{"formula": "PdV", "sg": "Pmma", "case": "+1.5% strain applied along the [100] axis", "xc": "DFT-r2SCAN", "wavenumber of the lowest-lying optical phonon at the Brillouin zone centre (negative if imaginary) [1/cm]": 37.24}
{"formula": "RhSi", "sg": "P21/c", "xc": "r²SCAN+SOC", "volume per atom [Å3/atom]": 13.2, "experiment": "volume 13.04 Å³/atom (diffraction)"}
{"formula": "Cd2KMg2P3", "sg": "R-3m", "xc": "DFT-HSE06", "enthalpy of formation [eV atom⁻¹]": -0.53}
{"formula": "Ta3B2S", "sg": "P63/mmc", "xc": "MACE-MPA-0 (machine-learned potential)", "remark": "without LO-TO splitting", "maximum zone-center phonon frequency (no LO-TO splitting) [1/cm]": 582}
{"formula": "hawleyite (CdS)", "case": "+4.5% shear deformation between [110] and [001]", "xc": "SCAN+rVV10", "strain energy [meV atom⁻¹]": 4.332, "τ_shear [GPa]": 1.113}
{"formula": "Al4As3BP2", "sg": "R3m", "xc": "DFT (LDA)", "remark": "doubtful: it includes the strain energy of another functional's geometry", "enthalpy of formation [eV atom⁻¹]": -0.33}
{"formula": "Cd4Se5TeZn2", "sg": "P3m1", "case": "pressurized to 0.5 GPa", "xc": "r²SCAN0", "volume per atom [Å3/atom]": 27.3}
{"formula": "Ta2Nb2Mo3Pt", "sg": "Pmmm", "xc": "SCAN+rVV10", "enthalpy of formation [eV atom⁻¹]": -0.34}
{"formula": "GeTi", "sg": "Pnma", "xc": "DFT-r2SCAN", "density of states within about 0.2 eV of the Fermi energy [states/eV per atom]": 0.298}
{"formula": "AgCuPt", "sg": "P4/nmm", "xc": "EAM (force field)", "remark": "doubtful: it relaxed to a cell whose proportions differ from the given one's by over 8%; without LO-TO splitting", "maximum zone-center phonon frequency (no LO-TO splitting) [1/cm]": 251}
{"formula": "AsCaPt", "sg": "P-6m2", "case": "constrained to the LaPtAs lattice", "xc": "DFT-PBEsol", "phonon-limited basal-plane resistivity at 300 K [μΩ-cm]": 23.30, "phonon-limited electrical resistivity ρc at 300 K [μΩ-cm]": 79.24, "electron-phonon mass enhancement parameter λ": 0.654, "mean free path of electrons at 300 K [nm]": 4.958, "experiment": "unstrained AsCaPt (tetragonal noncentrosymmetric AsCaPt type, I41md): electron–phonon coupling constant 0.5 (ceramic, by McMillan's formula, specific heat and Tc)"}
{"formula": "Al2GaN6Y3", "sg": "P3m1", "xc": "DFT-r2SCAN", "directional harmonic mean hole mass ⟨1/mh*⟩⁻¹ [m_0]": 2.038}
{"formula": "TeZn", "case": "+4.5% shear deformation between [001] and [110]", "xc": "DFT (LDA)", "remark": "without LO-TO splitting", "maximum zone-center phonon frequency (no LO-TO splitting) [1/cm]": 192, "experiment": "unstrained TeZn (zinc blende, F-43m): highest zone-centre phonon 177 cm⁻¹ (single crystal, 300 K, off-resonance Raman)"}
{"formula": "Br2Cl4Rb2Sn", "sg": "I4/mmm", "xc": "DFT-r2SCAN", "static dielectric constant κ": 7.2}
{"formula": "Al2BaSe2Te2", "sg": "Cccm", "case": "[100] axis strained by +2%, remaining dimensions unchanged", "xc": "DFT-PBEsol", "remark": "without LO-TO splitting", "maximum zone-center phonon frequency (no LO-TO splitting) [1/cm]": 385}
{"formula": "BGa2InSb4", "sg": "Pm", "case": "(001) biaxial strain, ε = +1%", "xc": "DFT-HSE06", "strain energy [meV atom⁻¹]": 2.051, "mean in-plane stress σ∥ (positive = tensile) [GPa]": 1.175}